Computed values

* K4 O21 Te2 U5 in P-1: DFT-HSE06 calculated band-gap energy 3.78 eV
* CuIn5Te8 in C2: DFT-HSE06 calculated band-gap energy 0.97 eV; vs lab value: CuIn5Te8 (alloy, I-42m): band gap = 0.94 eV (UV-vis absorption)
* Ba4 O12 Pa1 Pu3 in C2/m: DFT-r2SCAN calculated band-gap energy 0.00 eV
* Dy1 Ho2 Rb3 S6 in C2/m: DFT-HSE06 (remark: 4f levels left out) calculated band-gap energy 3.20 eV
* Ce1 Co1 Cs1 Se3 in Cmcm: DFT-HSE06 calculated band-gap energy 1.45 eV
* Cu5 Ni1 Zn2 in P4/mmm: DFT-r2SCAN calculated band-gap energy 0.00 eV
* Ni2FeSe3 in P21/m: r²SCAN+rVV10 calculated band-gap energy 0.00 eV
* Hf2 Mg1 Ti1 in P4/mmm: DFT-r2SCAN calculated band-gap energy 0.00 eV
* Ce2 Ga1 N5 Nb1 in Cmc2_1: DFT-HSE06 calculated band-gap energy 0.30 eV
* Pt1 Si1 Zr1 in Pnma: DFT-r2SCAN calculated band-gap energy 0.00 eV
* Fe1 O11 V3 Zn2 in P-1: r²SCAN+U calculated band-gap energy 2.43 eV
* Ce1 P2 S6 Tl1 in P2_1/c: DFT-HSE06 calculated band-gap energy 3.51 eV
* Cs2 Cu3 F12 Pd1 in R-3m: DFT-HSE06 calculated band-gap energy 2.99 eV
* Cs4NdAc3S8 in R-3m: DFT-HSE06 (remark: 4f levels left out) calculated band-gap energy 3.40 eV
* Cu1 F1 O3 Sb1 in P-1: DFT-HSE06 calculated band-gap energy 2.74 eV
* RaAl2As2O7 in R32: DFT-HSE06 calculated band-gap energy 5.74 eV
* La1 Pd4 S2 in P4_2/mnm: DFT-r2SCAN calculated band-gap energy 0.00 eV
* C10H16Cl4CuN2 in P1: DFT-HSE06 calculated band-gap energy 2.90 eV
* Ca2 Ni1 O6 Sb1 in P2_1/m: r²SCAN+U calculated band-gap energy 0.00 eV
* Rb2CaCe2Se6 in C2/m: DFT-HSE06 calculated band-gap energy 2.06 eV
* Au7 Cr1 in Fm-3m: DFT-r2SCAN calculated band-gap energy 0.00 eV
* Bi3O4F in C2/m: r²SCAN+rVV10 calculated band-gap energy 2.46 eV
* O1 Sb1 Sc2 in Pmmn: DFT-r2SCAN calculated band-gap energy 0.00 eV
* Sr3Sb2O in Cmcm: DFT-HSE06 calculated band-gap energy 0.00 eV
* Cl6 Ir1 K1 in F-43m: r²SCAN+rVV10 calculated band-gap energy 0.00 eV
* C14H20ClIrN2S in P-1: DFT-HSE06 calculated band-gap energy 3.06 eV
* H1 P1 Sr1 Zn1 in P4/nmm: DFT-HSE06 calculated band-gap energy 1.61 eV
* CoAlIrO6 in P-31c: DFT-HSE06 calculated band-gap energy 1.17 eV
* B1 Fe1 Ta1 in Pmma: DFT-r2SCAN calculated band-gap energy 0.00 eV
* Cu2 Ge1 S4 Sr1 in C2: DFT-HSE06 calculated band-gap energy 2.07 eV; vs lab value: Cu2 Ge1 S4 Sr1 (trigonal): band gap = 2.8 eV
* Br8 Co1 Fe2 K1 in P1: DFT-HSE06 calculated band-gap energy 1.46 eV
* Cs2 I5 S1 Ta1 in I4mm: DFT-HSE06 calculated band-gap energy 1.73 eV